Computed values

crystal & space group & system & method & remark & result & lab value \\
\hline
HfCrCN & R3m, #160 & on the lattice of HfWCN & SCAN & - & magnetization M 0.71 μB/atom & - \\
AgCo2Sn & F-43m, #216 & - & PBE & - & magnetization M 0.72 μB/atom & - \\
wurtzite AlP & - & - & PBE & - & mass density 2.299 g/cc; nearest-neighbor distance averaged over all atoms 2.384 Å; unit-cell edge length a 3.891 Å; cell length c 6.387 Å; mean P-site bond distance (CN = 4) 2.387 Å & AlP (cubic, F-43m): density 2.4 g/cm³ (300 K) \\
HfMo3N4 & P-3m1, #164 & - & optB88-vdW & - & DOS within ~0.2 eV of E_F 0.373 states/eV per atom & - \\
brannerite-type ZnV2O6 & C2/m, #12 & -2.4% uniaxial strain along [010] & PBEsol & doubtful: the cell isn't fully relaxed & V/N 10.9 A^3/atom & unstrained ZnV2O6 (C2): volume 11.07 Å³/atom (diffraction) \\
LaLuAl2O6 & I-42m, #121 & +2% uniaxial strain along [110] & PBE & doubtful & hole effective mass (harmonic mean over directions) 3.048 m_0 & - \\
Na3YCl6 & R-3 & - & LDA & doubtful: it includes the strain energy of another functional's geometry & total-energy difference E − E_P21/c 8.52 meV atom⁻¹ & - \\
Ga7Te10 & R32 & - & PBE & - & V/N 33.4 A^3/atom & volume 31.10 Å³/atom (diffraction) \\